First-principles data

We ran HSE06@PBE on AlGa2N3 (I-4m2, #119) and found that its calculated smallest direct gap is 3.527 eV. As measured, AlGa2N3 (alloy, P63mc) has a band gap of 4.09 eV (film, photoluminescence peak).
When zinc-blende lithium chloride is calculated with HSE06, the calculated smallest direct gap is 7.148 eV. Experiment gives LiCl (Fm-3m) a band gap of 9.5 eV (approximate, exciton absorption not clearly separated, optical absorption).
When CaSnO3 (R3m) is calculated with PBE+D3(BJ), the calculated smallest direct gap is 2.909 eV.
We ran HSE06 on ordered WS1.5Se0.5 (P2_1/m, #11) and found that its calculated smallest direct gap is 1.876 eV.
We ran PBEsol on a 2D slab of WSSe and found that its calculated smallest direct gap is 1.688 eV.
We ran HSE06@PBE on ordered ZnSn0.5Ge0.5O3 (R3, #146) (ε_[0001] = +2%, uniaxial) and found that its calculated smallest direct gap is 3.942 eV.
When Cs2SnBr3I3 (Fmm2) is calculated with HSE06@PBE, the calculated smallest direct gap is 1.074 eV. Experiment gives Cs2SnBr3I3 (cubic, Fm-3m) a band gap of 1.43 eV.
We ran PBE on ordered Ta0.5Nb0.5PO5 (Pm, #6) and found that its calculated smallest direct gap is 2.527 eV.
We ran HSE06@PBE on Si2GeN4 (P1, #1) (ε_[010] = +0.5%, uniaxial) and found that its calculated smallest direct gap is 5.284 eV.
We ran PBE0@PBE on SnZrBa2O6 (Fm-3m, #225) and found that its calculated smallest direct gap is 6.870 eV. In the lab, BaZr0.5Sn0.5O3 (alloy, Pm-3m) shows a band gap of 4.2 eV (UV-vis diffuse reflectance at room temperature).
We ran HSE06 on HfSn2S5Se (P3m1, #156) and found that its calculated smallest direct gap is 1.961 eV.
When In2Al4NP5 (Cm) (+1.5% uniaxial strain along [100]) is calculated with HSE06, the calculated smallest direct gap is 0.578 eV.
We ran HSE06+D3(BJ) on wurtzite gallium(III) nitride (P6_3mc, #186) and found that its calculated smallest direct gap is 2.972 eV. Experiment gives GaN (P63mc) a band gap of 3.44 eV (wurtzite, 300 K).
When 3C-carborundum ((111) biaxial strain, ε = -1%) is calculated with HSE06, the calculated smallest direct gap is 5.774 eV. In the lab, unstrained SiC (3C, F-43m) shows a smallest direct gap of 6.0 eV (298 K).
We ran PBEsol on Ag3PS4 (silver tetrathiophosphate) (Pmn2_1, #31) and found that its calculated smallest direct gap is 0.980 eV. In the lab, Ag3PS4 (Pmn21) shows a band gap of 2.43 eV (powder, diffuse reflectance).
We ran HSE06@PBE on ordered Hf0.5Zr0.5O2 (Pmmn, #59) ((001) biaxial strain, ε = -1%) and found that its calculated smallest direct gap is 6.351 eV.
When SnGeSiN4 (Pm, #6) is calculated with HSE06@PBE, the calculated smallest direct gap is 3.008 eV.
We ran PBE+U on thortveitite-type Mg2As2O7 (C2/m) and found that its calculated smallest direct gap is 2.995 eV.
When a 2D slab of La2GeBr2 (in-plane εxx = εyy = +2.4%) is calculated with HSE06@PBE, the calculated smallest direct gap is 1.094 eV.
When ZnSn7O8 (Pmm2, #25) ((001) biaxial strain, ε = -1.5%) is calculated with r2SCAN, the calculated smallest direct gap is 1.495 eV.
When InYN2 (P4/nmm, #129) (ε_[110] = +1.6%, uniaxial) is calculated with HSE06@PBE, the calculated smallest direct gap is 1.884 eV.
When MoSeTe (P6_3mc, #186) (+1.6% (0001) biaxial strain, out-of-plane dimension fixed) is calculated with GLLB-SC, the calculated smallest direct gap is 1.411 eV.
We ran GW (G0W0@PBE) on SnSi7 (P-43m) and found that its calculated smallest direct gap is 0.692 eV.
When 2H-copper(I) gallium oxide (P6_3/mmc, #194) is calculated with PBEsol+D3(BJ), the calculated smallest direct gap is 1.608 eV. Measurements on CuGaO2 (Pna21) find a band gap of 1.47 eV (powder, diffuse reflectance absorption edge).
When a 2D slab of MoSSe (in-plane εxx = εyy = +1.5%) is calculated with HSE06@PBE, the calculated smallest direct gap is 1.824 eV.
We ran HSE06 on SiGe (Cm) and found that its calculated smallest direct gap is 1.648 eV.
We ran HSE06@PBE on ordered Mg0.5Zn0.5O (Cm, #8) (at 6 GPa) and found that its calculated smallest direct gap is 3.874 eV. When Mg0.5Zn0.5O (alloy, P63mc) is measured, the band gap is 4.5 eV (film).
We ran PBEsol on Rb2N2O3Se2S (Pm) (+1.6% biaxial strain in the (001) plane) and found that its calculated smallest direct gap is 1.182 eV.
We ran LDA on β-trisilicon tetranitride (P6_3/m, #176) (starting from the P63 structure) and found that its calculated smallest direct gap is 4.313 eV. When Si3N4 (c (cubic), Fd-3m) is measured, the band gap is 4.8 eV.
When Cs2TiCl6 (cesium titanium(IV) chloride) (Fm-3m, #225) (at 1.5 GPa) is calculated with PBEsol, the calculated smallest direct gap is 2.206 eV.
When YScMgO4 (Aem2, #39) (at 12 GPa) is calculated with PBE, the calculated smallest direct gap is 3.656 eV.
We ran HSE06@PBE on Ruddlesden-Popper distrontium stannate (I4/mmm, #139) and found that its calculated smallest direct gap is 4.856 eV. In the lab, Sr2SnO4 (Cmce) shows an optical gap of 4.6 eV (roughly, at an unstated temperature, by optical absorption).